C6H16Cl6N4O4Re (P-1): calculated and measured properties

Volume
- experiment: 11.73 Å³/atom (100 K, diffraction)
- calculated, r2SCAN+rVV10: 11.45 Å³/atom